compound, symmetry, system, theory, remark, result, experiment
SnGe3S4, Pm, -, LDA, -, calculated largest E_g near the Fermi energy 0.862 eV; calculated energy separation between the highest filled and lowest empty states 0.862 eV, "Ge0.75Sn0.25S (Pnma): band gap = 1.4 eV (nanostructure, diffuse reflectance)"
(11-20) Au1 Ge1 Sc1 surface, P63mc, thickness t = 8.7 Å, r²SCAN, doubtful: the gap is so narrow that the bands may be crossed or inverted, calculated E_g (direct) 0.281 eV, -
Cu1 Rh2 Se4, I41/amd, "neutral native Se interstitial (Se_i), 28 atoms/cell", LDA, -, electronic DOS in a window of about ±0.4 eV centered on the Fermi energy 0.420 states/eV per atom, -
Hf2 S6 Ti1, C2/m, "two-dimensional crystal, 1L", LDA, -, ionization potential 6.3 eV, -